According to CHGNet 0.3.0 (machine-learned potential), TiSiC2 (P6_3mc, hexagonal) (at 8 GPa) (remark: without LO-TO splitting) has a highest Γ-point phonon frequency of 814 cm^-1.
According to PET-OMAD-S (machine-learned potential), ReC2 (P6_3/mmc, hexagonal) (remark: without LO-TO splitting) has a highest Γ-point phonon frequency of 690 cm^-1.
At the LDA level, Cr2S3 (R-3) (remark: without LO-TO splitting) shows a highest Γ-point phonon frequency of 383 cm^-1. In experiments on it, the highest zone-centre phonon is 363.5 cm⁻¹ (powder, Raman).
At the r²SCAN+D3(BJ) level, 2H-CuInO2 (P6_3/mmc, hexagonal) (+1.2% biaxial strain in the (0001) plane) (remark: without LO-TO splitting) shows a highest Γ-point phonon frequency of 730 cm^-1. Experimentally, unstrained CuInO2 (3-layer polytype, R-3m) has a highest zone-centre phonon of 678 cm⁻¹ (powder, Raman).
According to GFN1-xTB (tight binding), Mo3NbSe8 (Pmm2) (remark: without LO-TO splitting) has a highest Γ-point phonon frequency of 290 cm^-1.
According to MACE-MPA-0 (machine-learned potential), CoCu2Al2 (Imm2) (remark: without LO-TO splitting) has a highest Γ-point phonon frequency of 321 cm^-1.
At the PBEsol level, RbCuH2O2 (C2, monoclinic) (remark: without LO-TO splitting) shows a highest Γ-point phonon frequency of 3554 cm^-1.
At the RPBE+D4 level, Mg2ZnO3 (P-3m1, trigonal) (-1.2% uniaxial strain along [0001]) (remark: without LO-TO splitting) shows a highest Γ-point phonon frequency of 615 cm^-1.